DFT results

We ran LAK on W₂SSeTe₂ (space group P3m1) and found that its theoretical widest gap in the density of states around EF is 0.225 eV and its theoretical electronic gap between occupied and empty levels is 0.225 eV.

When Cl on the Te site (next to 2 Hg and 2 Zn) in MgHgZnTe₃ (space group Imm2) (x_Cl = 16.7%) is calculated with WC, the theoretical widest gap in the density of states around EF is 0.384 eV and the theoretical electronic gap between occupied and empty levels is 0.000 eV.

When Sb on the Te site (site 2 of 2) in a sheet of Ge₄Te₃Se (x_Sb = 8.33%) is calculated with PW91, the theoretical widest gap in the density of states around EF is 0.710 eV and the theoretical electronic gap between occupied and empty levels is 0.000 eV.

In experiments on SnSSe (alloy, P-3m1), the band gap is 1.59 eV (nanostructure, diffuse reflectance). When Bi on the Sn site (next to 6 S) in SnSSe (space group P3m1) (1 in every 8 substituted) is calculated with hybrid DFT (HSE06) (remark: doubtful: the moment doesn't fit the electron count, so bands are partly filled on this k-mesh), the theoretical widest gap in the density of states around EF is 0.601 eV, the theoretical electronic gap between occupied and empty levels is 0.000 eV, the total magnetization of the cell is 0.500 μ_B and the largest local magnetic moment (spin contribution) is 0.053 μ_B.

When a neutral Li interstitial in In2GaAlO6 (space group R3) (40-atom cell) is calculated with AM05, the theoretical widest gap in the density of states around EF is 1.844 eV and the theoretical electronic gap between occupied and empty levels is 0.000 eV.

Experimentally, ZrO2 (P42/nmc) has a band gap of 5.8 eV (tetragonal). When zirconium(IV) oxide (space group P4₂/nmc) is calculated with DFT (PBEsol), the theoretical widest gap in the density of states around EF is 3.965 eV and the theoretical electronic gap between occupied and empty levels is 3.965 eV.

We ran DFT (r2SCAN) on a neutral missing Zn atom (site 1 of 6) in Zn₃S₂Se (space group Cm) (supercell size: 36 atoms) (remark: doubtful: the moment doesn't fit the electron count, so bands are partly filled on this k-mesh) and found that its theoretical widest gap in the density of states around EF is 2.141 eV and its theoretical electronic gap between occupied and empty levels is 0.000 eV.

When TiSiC₂ (space group P6₃mc) is calculated with hybrid DFT (HSE06), the theoretical widest gap in the density of states around EF is 1.663 eV and the theoretical electronic gap between occupied and empty levels is 1.663 eV.